Computed values

1. GaIn₄PAs₄ [R3m, rhombohedral], -1.2% uniaxial deformation along [0001]: PET-OMat-S (machine-learned potential) cell volume per atom 28 Å^3/atom
2. Ag3AuCu2Sn2 [Amm2], at 10 GPa: MACE-MPA-0 (machine-learned potential) cell volume per atom 16 Å^3/atom
3. Sn₂AuLi [P3̄m1, trigonal]: TPSS cell volume per atom 23 Å^3/atom
4. Si₅C₃Ge₂ [I4̄m2, tetragonal], biaxial ε_∥ = +1.6%, (001) plane: PBE+D3(BJ) cell volume per atom 14 Å^3/atom
5. BiLiSCl₂ [Cmcm, orthorhombic]: DFT-LDA cell volume per atom 21 Å^3/atom
6. LaNi2Si2 [I4/mmm]: MACE-MPA-0 (machine-learned potential) cell volume per atom 17 Å^3/atom
7. CrMoSi₂ [P2₁, monoclinic], biaxial ε_∥ = -0.8%, (100) plane: GGA-PBEsol cell volume per atom 13 Å^3/atom
8. La3ScGe3 [P-6m2]: DFT-LDA cell volume per atom 27 Å^3/atom
9. Nb₂SrBa₃O₉ [P3̄m1, trigonal], +1% uniaxial deformation along [0001]: GGA-PBEsol cell volume per atom 16 Å^3/atom; vs experimental value: unstrained Nb2SrBa3O9 (P63/mmc): volume 16.33 Å³/atom (diffraction)
10. Sc3Al2InN6 [P31m]: PET-OMat-S (machine-learned potential) cell volume per atom 13 Å^3/atom
11. Ni₂PtPd [R3̄m, rhombohedral]: GGA-PBEsol cell volume per atom 13 Å^3/atom
12. rock-salt indium mononitride, pressurized to 12 GPa: GFN1-xTB (tight binding) cell volume per atom 13 Å^3/atom; vs experimental value: InN (P63mc) at ambient pressure: volume 15.39 Å³/atom (diffraction)
13. cuprite red copper oxide, -0.75% uniaxial deformation along [001]: rigid-ion Morse (force field) cell volume per atom 13 Å^3/atom; vs experimental value: unstrained Cu2O (Pn-3m): volume 12.96 Å³/atom (diffraction)
14. BiTi₃ [P6₃/mmc, hexagonal], biaxial ε_∥ = -2%, (0001) plane: PET-OMAD-S (machine-learned potential) cell volume per atom 18 Å^3/atom
15. GaInP₂ [P3m1, trigonal]: DFT-LDA cell volume per atom 22 Å^3/atom
16. SnCdPbTe₄ [R3m, rhombohedral], -1.5% uniaxial deformation along [0001]: rev-vdW-DF2 cell volume per atom 31 Å^3/atom
17. Ni₂PdIrSi₄ [Pm, monoclinic]: GGA-PBEsol cell volume per atom 13 Å^3/atom
18. Bi₂Sb₂STe₅ [Pm, monoclinic], +3% uniaxial deformation along [100]: PBE+D3(BJ) cell volume per atom 32 Å^3/atom
19. MgTe [Fm-3m]: GGA-PBE cell volume per atom 27 Å^3/atom; vs experimental value: MgTe (P63mc): volume 33.00 Å³/atom (diffraction)
20. V₂Pb₃O₇ [Ccce, orthorhombic]: PBE+U cell volume per atom 14 Å^3/atom
21. L12 Ni3Ge [Pm-3m]: DFT-LDA cell volume per atom 11 Å^3/atom
22. Al₂Ga₂InSb₅ [Cm, monoclinic], biaxial ε_∥ = +1.6%, (010) plane: PET-OMAD-S (machine-learned potential) cell volume per atom 31 Å^3/atom
23. Bi₄Mn₂MgCa [Pmm2, orthorhombic]: r²SCAN cell volume per atom 27 Å^3/atom
24. lead zirconate titanate 50/50 [Imm2, orthorhombic]: GGA-PBE cell volume per atom 14 Å^3/atom
25. SnZrBa₂O₆ [P4/mmm, tetragonal], P4/mmm ordering, 33% unlike pairs: rigid-ion Morse (force field) cell volume per atom 14 Å^3/atom
26. Mo₃WS₈ [P6̄m2, hexagonal]: PET-OMat-S+D3(BJ) (machine-learned potential) cell volume per atom 18 Å^3/atom
27. Ni₂CoCu₃P₃ [Amm2, orthorhombic], biaxial ε_∥ = -1.5%, (010) plane: GGA-PBE cell volume per atom 12 Å^3/atom
28. Sn₂SrPbO₆ [Fm3̄m, cubic]: r²SCAN cell volume per atom 14 Å^3/atom
29. Zn₃YC₂ [P6/mmm, hexagonal]: GGA-PBE cell volume per atom 13 Å^3/atom
30. Cd3PSb [Pmm2], +1% biaxial strain in the (001) plane: PET-OMat-S (machine-learned potential) cell volume per atom 28 Å^3/atom
31. NbRuO₄ [Cmmm, orthorhombic]: GGA-PBE cell volume per atom 11 Å^3/atom
32. NbHfO₄ [R3̄m, rhombohedral], +2.4% uniaxial deformation along [0001]: r²SCAN cell volume per atom 11 Å^3/atom